{"formula": "sodium zinc antimonide", "sg": "P-6m2", "xc": "HSEsol", "V/N [Å^3/atom]": 27.1, "experiment": "NaZnSb (P4/nmm): volume 24.61 Å³/atom (diffraction)"}
{"formula": "Cu2CoMnS4", "sg": "I-42m", "xc": "r2SCAN", "V/N [Å^3/atom]": 18.9}